DFT results

Formula, Space group, Case, experimental value, Theory, Remark, Result
Cu3Sn2Bi, P63/mmc, -, -, AM05, -, density of states within about 0.4 eV of the Fermi level 0.398 states/eV per atom
UHg2, P6/mmm, -, volume = 23.00 Å³/atom (diffraction), PBEsol, -, volume 22 Å³/atom
rhombohedral SrIr₂Zn intermetallic, "R3̄m, rhombohedral", "substitutional Fe impurity at the Ir site (FeIr), site fraction 1/16", -, PET-OMat-S (machine-learned potential), -, substitution energy 0.5 eV
InGaO₃ II, -, "substitutional Al impurity at the In site (AlIn), site fraction 1/8", -, r²SCAN, -, substitution energy -2.8 eV
trigonal barium niobium titanium oxide Ba₃NbTi₂O₉, "P3̄m1, trigonal", "neutral Nb-on-Ba antisite (NbBa) (site 1 of 2), 30-atom cell, μi = μi(pure element)", -, r²SCAN, -, formation energy 5.7 eV
tetragonal TaPt₂ intermetallic, "I4/mmm, tetragonal", "(110) slab, 7.2 Å thick", -, r2SCAN+SOC, doubtful: it includes the strain energy of another functional's geometry, surface energy 1.9 J/m2
cubic Ag₃AsO₄, "P4̄3n, cubic", -, -, PBEsol, -, density of states within about 0.4 eV of the Fermi level 0.313 states/eV per atom
CaTi2O4-type MgAl₂O₄, -, "substitutional As impurity at the O site (AsO) (next to 4 Al), site fraction 1/40", -, r2SCAN+D3(BJ)-ATM, -, net spin moment of the cell 1 μB; largest spin moment on one atom 0.376 μB